Crystal	Symmetry	Case	experiment	Method	Remark	Result
WNb2TaC3	R3m	-	-	r2SCAN+SOC	-	density of states within about 0.4 eV of the Fermi energy 0.404 states/eV per atom
CaFe2Si2	I4/mmm	(101) surface, 3.6 Å film	-	PBEsol+DMFT	-	largest local d moment surviving at long times in the paramagnet 1.537 Bohr magnetons; max. instantaneous d moment 2.176 Bohr magnetons; quasi-particle mass in units of the bare band mass 3.326
(10-10) Al3Ni2IrY3 surface	P-62m	18.1 Å thick film	-	PBEsol	-	work function Φ 3.12 eV
(1 0 0) ordered In0.5Al0.5Sb surface	P-4m2	6.7 Å thick film	-	PBEsol	-	γ_surf 0.55 J m⁻²
Ag6InAl	P4/mmm	Pb substituting for Ag (next to 8 Ag, 2 Al and 2 In), 1 in 24	-	HISS	-	density of states within about 0.4 eV of the Fermi energy 0.239 states/eV per atom
Nb3S4	P63/m	Rh(Nb), 1-in-12 replacement	-	GFN1-xTB (tight binding)	-	density of states within about 0.4 eV of the Fermi energy 0.915 states/eV per atom
MoWSnSe6	Cm	-	-	SOGGA	doubtful: it includes the strain energy of another functional's geometry	E_form -0.37 eV/atom
ZrCu2Tl2S4	C2/m	-	-	PBEsol	-	E_form -0.79 eV/atom
Ca5Mg4Al	P4/mmm	(101) surface, 7.6 Å film	-	MS0	doubtful: it includes the strain energy of another functional's geometry	γ_surf 0.71 J m⁻²
MoV10	C2/m	-	-	PBEsol	-	average volume per atom 13.1 A^3/atom
eta2-AlCu	C2/m	Ga substituting for Cu (site 2 of 3), 20% Ga	-	LDA	-	density of states within about 0.4 eV of the Fermi energy 0.291 states/eV per atom
(1 0 0) Rh4Cr3 surface	I4/mmm	6.6 Å thick film	-	PBEsol	doubtful	work function Φ 4.45 eV
OsFeSrO6	P312	-	-	SevenNet-l3i5 (machine-learned potential)	-	average volume per atom 14.1 A^3/atom
(1 0 0) NiPt8 surface	I4/mmm	16.5 Å thick film	-	r2SCAN	-	magnetic moment 0.29 μ_B/atom
FeReP	-	(010) slab, ≈8 Å thick, Fe → Ru substitution at the outermost Fe sites	-	PBEsol	-	average nearest-neighbour interatomic distance 2.237 Å; distance between the outermost atomic planes 5.959 Å; substituent–host nearest-neighbor distance in the film 2.271 Å
AlGaPt2Sr2	Ibam	-	-	PET-OMAD-S (machine-learned potential)	-	E_form -0.81 eV/atom
α-Sb2Te3	-	-	a = 4.267, c = 30.451 Å (Bi2Te3-type rhombohedral, 300 K, hexagonal setting, neutron powder diffraction)	HSE06+D3	-	cell parameter a 4.257 Å; c-axis lattice parameter 30.90 Å
Ga9Au2Cu10Mg3Ca6	P2	distant dopant pair	-	vdW-DF2	-	density of states within about 0.4 eV of the Fermi energy 0.473 states/eV per atom
NiLiH3	R-3m	-	-	HSEsol	-	calculated band gap Eg 0.00 eV
AlGaIn2N4	Amm2	O(N) (next to 2 Ga and 2 In), doped with 6.25% oxygen	-	HSE06	-	calculated largest gap near EF 1.444 eV; calculated E_gap (HOMO-LUMO) 0.000 eV
HfCrCN	P3m1	V(Hf)^0 (next to 6 N), 48-atom host supercell, chemical potentials taken from the elemental phases	-	SevenNet-0 (machine-learned potential)	-	energy of formation 4.41 eV
(1 1 0) GaCo4Sc5 surface	P4/mmm	6.6 Å thick film	-	PBEsol	-	γ_surf 1.80 J m⁻²
(1 0 1) Mn2BaGe2 surface	I4/mmm	3.8 Å thick film	-	SevenNet-0 (machine-learned potential)	-	γ_surf 0.81 J m⁻²
(1 0 0) Sn3Sb2As surface	I4/mmm	8.5 Å thick film	-	r2SCAN	-	work function Φ 4.89 eV
InN	F-43m	P substituting for In, 1 in 16	-	HSE06	doubtful: it includes the strain energy of another functional's geometry	energy of substitution 0.17 eV
Ga2Ta5Si	Fmmm	Ga(Si)^0, 32-atom simulation cell	-	r2SCAN	-	density of states within about 0.4 eV of the Fermi energy 0.411 states/eV per atom
LaB8	P6/mmm	-	-	HSE06	-	calculated band gap Eg 0.00 eV
LaPt2Ga	P63/mmc	-	-	HSE06	-	calculated band gap Eg 0.00 eV
Y5PtZn4	P4/mmm	-	-	PBEsol	-	density of states within about 0.2 eV of the Fermi energy 0.857 states/eV per atom
RuSrSi3	I4mm	V(Ru)^0, 25-atom simulation cell	-	PBEsol	-	density of states within about 0.4 eV of the Fermi energy 0.405 states/eV per atom
MnYSiN	-	(100) slab, approximately 7 Å thick, indexed in the ordered unit cell, with Ni on the outermost Mn sites	-	HISS	-	magnetic moment 0.38 μ_B/atom
L12-ordered Pt3Co	-	Ta(Co), 1-in-8 replacement	-	AM05	-	density of states within about 0.4 eV of the Fermi energy 1.375 states/eV per atom; spin polarisation near the Fermi level -44.92 %; highest spin magnetic moment among all atomic sites 2.016 Bohr magnetons